Simulation summary

- double perovskite Cs2NaFeCl6 (Fm-3m): revPBE V/N 31 Å3/atom [observed: volume 27.64 Å³/atom (300 K, diffraction)]
- BaGa2Si2O8 (C2/c): HSE06 ε_s 8 [observed: BaGa2Si2O8 (phase not stated): static permittivity 7.6 (ceramic, microwave frequency)]
- lanthanum oxybromide (LaOBr) (P4/nmm): HSE06 computed min. direct gap 5.43 eV [observed: optical gap 5.35 eV (powder, diffuse reflectance edge)]
- sillenite Bi12GeO20: BEEF-vdW shear modulus (isotropic average) 27.7 GPa, isotropic Young's modulus 69.8 GPa, Poisson's ratio (polycrystalline average) 0.262, elastic tensor component C11 102 GPa, elastic tensor component C12 22.2 GPa, elastic tensor component C13 22.2 GPa [observed: shear modulus 34.95 GPa (cubic, single crystal, 295 K, Hill average of single-crystal constants, adiabatic, resonance), Young's modulus 82 GPa, Poisson's ratio 0.28, C11 128.48 GPa (single crystal), C12 30.5 GPa (single crystal, constant electric field)]
- antimony trifluoride (SbF3) (Ama2): r2SCAN length of lattice vector a 7.213 angstrom, lattice constant b 7.434 angstrom, cell parameter along the c axis 4.897 angstrom [observed: a = 7.26, b = 7.46, c = 4.95 Å (diffraction, on the paper's own axes)]
- zinc selenide (ZnSe): B3LYP zone-centre transverse optical phonon frequency 190 1/cm [observed: zone-centre TO phonon 205 cm⁻¹ (zincblende, single crystal, 300 K, Raman scattering)]
- Sn5Ba (P6/mmm): vdW-DF-cx length of lattice vector a 5.368 angstrom, cell parameter along the c axis 7.015 angstrom [observed: a = 5.368, c = 7.097 Å (hexagonal, AlB2-derived variant, 300 K, powder x-ray diffraction with Si internal standard)]
- BaLiB9O15 (R-3c): RPBE computed min. direct gap 5.78 eV
- NaCrSi2O6 (C2/c): HSE06+D3 V/N 10 Å3/atom [observed: volume 10.46 Å³/atom (diffraction)]
- cubic Laves phase Pt2Ho: r²SCANh formation enthalpy -1.2 eV atom⁻¹
- Cu3KS2 (C2/m): PBEsol formation enthalpy -0.5 eV atom⁻¹
- zinc-blende BeS (F-43m): HSE06 computed band gap 4.1 eV [observed: band gap 5.5 eV]
- Mo3Zn2O8 (P63mc): revTPSS formation enthalpy -1.8 eV atom⁻¹
- Ni2MnIn (Fm-3m): RPBE length of lattice vector a 6.129 angstrom [observed: a = 6.069 Å (cubic L2_1 austenite, powder, 300 K, XRD)]
- europium(III) fluoride (EuF3) (Pnma): optB88-vdW length of lattice vector a 6.678 angstrom, lattice constant b 7.061 angstrom, cell parameter along the c axis 4.386 angstrom [observed: a = 6.623, b = 7.018, c = 4.396 Å (293 K, X-ray diffraction, on the paper's own axes)]
- rock-salt AgBr (Fm-3m): r2SCAN bulk modulus K 45 GPa [observed: bulk modulus 40.5 GPa (300 K)]
- rhombohedral tetracesium lead hexabromide: BEEF-vdW computed min. direct gap 3.95 eV [observed: optical gap 3.6 eV (powder, 295 K, diffuse reflectance)]
- Sr2YTaO6 (P21/c): HSE06+D3 length of lattice vector a 5.747 angstrom, lattice constant b 5.829 angstrom, cell parameter along the c axis 9.971 angstrom, angle between the a and c axes 125.02 °
- orthorhombic strontium plumbate: SCAN V/N 15 Å3/atom [observed: volume 14.54 Å³/atom (diffraction)]
- 1T-nickel ditelluride (P-3m1): r²SCAN+D4 spin magnetic moment μ_S on the nickel atom 0.00 μB
- LTB (Li2B4O7) (I41cd): PBEsol length of lattice vector a 9.468 angstrom, cell parameter along the c axis 10.551 angstrom [observed: a = 9.47, c = 10.279 Å (diomignite, natural mineral)]
- chalcopyrite cadmium silicon phosphide: BLYP highest Γ phonon frequency (with NAC) 452 1/cm
- 1T-zirconium disulfide: r²SCANh (remark: the highest polar mode's) zone-centre transverse optical phonon frequency 334 1/cm
- Heusler Co2TiSn (Fm-3m): r²SCAN+rVV10, corrected for spin-orbit coupling formation enthalpy -0.4 eV atom⁻¹ [observed: formation enthalpy -154 kJ/mol (powder, 298 K, high-temperature direct synthesis calorimetry)]